Calculated properties

When the (001) surface of TaSi2 (I4/mmm) (8.2 Å film) is calculated with BLYP, the WF is 3.80 eV. When TaSi2 (P6422) is measured, the work function is 4.75 eV.
We ran DFT-PBEsol on a neutral Ga vacancy in corundum-type gallium(III) oxide (supercell of 40 atoms) and found that its average outward relaxation of the first-neighbor shell around the defect is 0.159 angstrom and its max. displacement of host atoms is 0.257 angstrom.
When the (111) surface of PdSe2 (Pa-3) (3.6 Å film) is calculated with DFT-PBEsol, the WF is 5.18 eV. In the lab, PdSe2 (puckered pentagonal layered, Pbca) shows a work function of 4.88 eV (film, 20 layers, Kelvin probe force microscopy).
We ran WC on N at the O position (next to 3 Mg and 1 Zn) in ordered Mg₀.₅Zn₀.₅O (P3m1, No. 156) (1 of 18 replaced) (remark: doubtful: it includes the strain energy of another functional's geometry) and found that its substitution energy E_sub is 5.48 eV.
When MgLaGa intermetallic (P31m, No. 157) is calculated with DFT-PBEsol, the DOS within ~0.4 eV of E_F is 0.534 states/eV per atom.
We ran MACE-MPA-0 (machine-learned potential) on a neutral Mg vacancy in ordered Mg₀.₇₅Zn₀.₂₅O (Pm-3m, No. 221) (32-site supercell, all Δμ = 0 relative to the elemental phases) and found that its defect formation enthalpy ΔH_f is 6.10 eV.
We ran DFT (LDA) on the (100) surface of MgCdF4 (Cmmm) (7.0 Å film) and found that its E_vac − E_CBM is 4.99 eV.
We ran DFT-PBEsol on the (010) surface of PdSeS (P212121) (8.7 Å film) and found that its VBM depth below vacuum is 4.81 eV.
We ran DFT-PBE on Na at the Mg position in Mg₂CoO₄ (magnesium cobalt oxide) (Fd-3m, No. 227) (1 of 8 replaced) (remark: doubtful) and found that its theoretical widest band gap in the vicinity of the Fermi level is 0.349 eV and its theoretical E_LUMO − E_HOMO is 0.000 eV.
We ran DFT-r2SCAN on the (100) surface of ZrTaIr2Si2 (Pmn21) (5.8 Å film) (remark: doubtful: it includes the strain energy of another functional's geometry) and found that its surface energy per unit area is 2.78 J/m2.
When the (11-20) surface of TaPbSe2 (P-6m2) (5.1 Å film) is calculated with DFT-PBE, the theoretical energy gap is 0.00 eV. When bulk TaPbSe2 (P-6m2) is measured, the band gap is 0 eV (a metal, no gap).
When a (110) slab of CaMgGe (calcium magnesium germanide) (F-43m, No. 216) (d_slab = 14.4 Å) is calculated with HSE06@PBE, the VBM depth below vacuum is 3.90 eV.
We ran PET-OMat-S (machine-learned potential) on the MnP-type nickel germanide (001) surface (d_slab = 11.5 Å) and found that its surface energy per unit area is 1.24 J/m2.
We ran PBE+D3 on InGaO₃ (indium gallium oxide) (R-3, No. 148) and found that its theoretical energy gap is 1.68 eV. Experiment gives InGaO3 (β-Ga2O3 type, C2/m) a band gap of 3.3 eV (approximate).
When the rock-salt strontium sulphide (110) surface (Fm-3m, No. 225) (d_slab = 12.8 Å) is calculated with DFT-HSE06, the theoretical minimum vertical band gap is 3.022 eV. When bulk SrS (NaCl structure, Fm-3m) is measured, the smallest direct gap is 4.83 eV (2 K, at X).
When Mn₂SeSO₈ (Amm2, No. 38) is calculated with rSCAN (remark: doubtful: it includes the strain energy of another functional's geometry), the formation energy per atom is -1.42 eV per atom.